Crystal  Symmetry  System  Method  Remark  Result  measured
TaNbCN  Pm  -3% uniaxial strain along [100]  r²SCAN  -  electronic density of states near the Fermi level (within about 0.2 eV) 0.564 states/eV per atom; elastic strain energy 5.495 meV per atom; σ (uniaxial, tension positive) -4.078 GPa  -
Fe6Co2PtNi3  #6  -  EAM (force field)  without LO-TO splitting  top zone-centre optical mode 293 cm^-1  -
TiYAl2O6  #44  -  PBE+U  -  magnetic moment 0.10 μB/atom  -
GaAl7As8  #115  under biaxial strain of +1% in the (001) plane  PBE  -  atomic volume 23.9 Å3/atom  -
GaAl2PAs2  #8  under biaxial strain of -2.25% in the (001) plane  PBEsol  -  electron effective mass m* 0.33 m₀  -
TiSi2N4  #160  -  HSE06  -  theoretical energy band gap 2.92 eV  -
BP  F-43m  on the lattice of BAs  rev-vdW-DF2  -  VRH shear modulus G 117.7 GPa; Young's modulus E in the Hill approximation 230.9 GPa; second-order elastic constant C11 222.3 GPa; second-order elastic constant C12 0.03 GPa; second-order elastic constant C44 122.4 GPa  unstrained BP (F-43m): shear modulus 136 GPa, Young's modulus 324 GPa, C44 160 GPa (293 K); unstrained BP (zincblende, F-43m): C11 315 GPa, C12 100 GPa (298 K, Brillouin scattering)
FeAg3  Pm-3m  -  PBE  not the ground state  magnetic moment 0.74 μB/atom  -
cubic cadmium(II) selenide  #216  -  r²SCAN  -  VRH shear modulus G 15.34 GPa; Young's modulus E in the Hill approximation 41.93 GPa; second-order elastic constant C11 63.77 GPa; second-order elastic constant C12 46.70 GPa; second-order elastic constant C44 22.71 GPa  CdSe (F-43m): Young's modulus 53 GPa (film, on GaSb (211)B substrate, nanoindentation); CdSe (P63mc): shear modulus 15.3 GPa
TiV2NbO8  #47  under 5 GPa pressure  PBEsol  -  maximum first-shell V–neighbour separation r_max 1.961 Å; change in cell volume -2.015 %  -
Hf2ZrTiO8  I-4  -  PBE  doubtful: it includes the strain energy of another functional's geometry  formation energy per atom -3.36 eV per atom  -
AlBN2  #25  under 1.5 GPa pressure  GLLB-SC  -  electron effective mass m* 0.48 m₀  -
cubic CsPbCl3  Pm-3m  -  PW91  -  formation energy per atom -1.74 eV per atom  -
WMo3S8  #44  -1.5% biaxial strain in (010), no Poisson relaxation  GFN1-xTB (tight binding)  doubtful: it relaxed to a cell whose proportions differ from the given one's by over 8%  theoretical direct band gap 1.443 eV  -
YNbCoAu  Amm2  -  LDA  -  electronic density of states near the Fermi level (within about 0.2 eV) 0.535 states/eV per atom; average Fermi velocity 3.425 10⁵ m/s  -
orthorhombic tridymite (silicon dioxide)  #20  -1.5% uniaxial strain parallel to [010]  PBE  -  atomic volume 15.4 Å3/atom  unstrained SiO2 (C2221): volume 15.08 Å³/atom (diffraction)
BaSrRu2O6  #38  +1% uniaxial strain parallel to [100]  PBE  -  atomic volume 13.0 Å3/atom  -
TiO2  P6222  -  PBEsol  -  electron effective mass m* 1.16 m₀  TiO2 (anatase, I41/amd): electron mass 1 m_e (single crystal)
SnGeS2Se2  #10  -  LDA  doubtful: it includes the strain energy of another functional's geometry  formation energy per atom -0.32 eV per atom  -
GaB5N5P  P3m1  +1.2% biaxial strain in the (0001) plane  GFN1-xTB (tight binding)  doubtful: it relaxed to a cell whose proportions differ from the given one's by over 8%  electronic density of states near the Fermi level (within about 0.4 eV) 0.199 states/eV per atom; elastic strain energy -0.204 meV per atom; half-trace of the in-plane stress tensor (compression negative) 2.560 GPa  -
In6PNAs4  #25  under biaxial strain of +1.2% in the (001) plane  PBE  -  elastic strain energy 1.751 meV per atom; half-trace of the in-plane stress tensor (compression negative) 0.868 GPa  -
LuCu2Si2  #139  in the CaCu2Si2 lattice  PBEsol  -  electronic density of states near the Fermi level (within about 0.2 eV) 0.241 states/eV per atom; Drude plasma energy ħω_p averaged over directions 5.272 eV; Drude ħω_p (ab-plane component) 5.196 eV; ħω_p,c 5.419 eV; mean ρ0 × λ over crystal directions 14.90 10⁻¹⁶ Ω m²; ab-plane ρ × λ 16.10 10⁻¹⁶ Ω m²  -
HfTi2VO8  Cmmm  +1.6% biaxial strain in the (010) plane  LDA  doubtful  elastic strain energy 10.08 meV per atom  -
Zn2SSe  #115  -2.4% biaxial strain in (001), no Poisson relaxation  Stillinger-Weber (force field)  -  elastic strain energy 14.81 meV per atom; half-trace of the in-plane stress tensor (compression negative) -4.997 GPa  -